r2SCAN+U predicts that MoV3O6 (space group #206) (remark: the magnetic order is undecided) has a magnetic moment per atom of 0.15 Bohr magnetons per atom.
r2SCAN+rVV10 gives ScBiS3 (space group #161) (remark: no self-trapped carrier was found) a hole self-trapping energy of 0.00 eV.
band alignment (HSE06, as a correction to r2SCAN+rVV10) predicts that a (1 0 1) slab of ZrBaTe3 (space group #62) has a limiting carrier injection barrier from rutile TiO2 (HSE06) of -3.59 eV, a HSE06 hole injection barrier from rutile TiO2 of -3.59 eV and a HSE06 electron injection barrier from rutile TiO2 at the most stable facet of 0.52 eV.
r2SCAN+rVV10 predicts that Ba2InO (space group Cmcm) has a mean atomic volume of 28.7 Å3/atom.
r2SCAN+rVV10 gives Pt (space group Fm-3m) a magnetic moment per atom of 0.00 Bohr magnetons per atom.
r2SCAN+rVV10 gives Hg2ZnTe3 (space group Cc) an E_form of -0.28 eV/atom.
HSE06+D3 predicts that arsenic(III) selenide (space group #62) has a mean atomic volume of 22.9 Å3/atom. In the lab, As2Se3 (P21/c) shows a volume of 25.62 Å³/atom (diffraction).
r2SCAN predicts that Ga as a dilute alloying solute in GaNi7Si16 (space group #225) (remark: with the Ga on Si) has an impurity solution enthalpy of -0.45 eV, a dopant ΔH_sol at saturation of -0.17 eV, a ΔV per solute atom of 0.8 Å3 and a solute-vacancy binding energy of -0.17 eV.
HSE06 predicts that GaMgAgSe3 (space group #122) has a computed E_g^dir of 2.01 eV and a computed E_gap with SO coupling of 1.95 eV.
r2SCAN gives IrScGe (space group #62) a K_0 of 166 GPa.
r2SCAN predicts that Li2Ga7 (space group R3m) has an elastic shear modulus of 44 GPa and an E of 105 GPa.
r2SCAN gives a (1 2 3) slab of Al8Ir2V (space group #71) a surface energy γ of 1.66 J m-2.
r2SCAN gives HgRuTi4 (space group #123) an elongation of the Wulff shape of 1, a flatness of the minimum-surface-energy crystal shape of 1.26, an area fraction of the dominant facet family in the Wulff shape of 24.7 %, a ⟨γ⟩_Wulff of 1.83 J m-2, a formation energy E_f of 5 nm NPs of -0.099 eV/atom and a Wulff shape sphericity Ψ of 0.94.
r2SCAN gives W15CoB16 (space group C2) a K_0 of 352 GPa.
r2SCAN+rVV10 gives MgO (space group Pm-3m) an E_form of -2.24 eV/atom. Measurements on MgO (periclase, Fm-3m) find a formation enthalpy of -3.1181 eV/atom (298 K, coarse crystals).
r2SCAN gives La2CaGeO6 (space group #14) a mass per unit volume of 6.14 g/cm^3, an energy above the convex hull of competing phases of 43 meV per atom and a cohesive energy per atom of 6.19 eV/atom.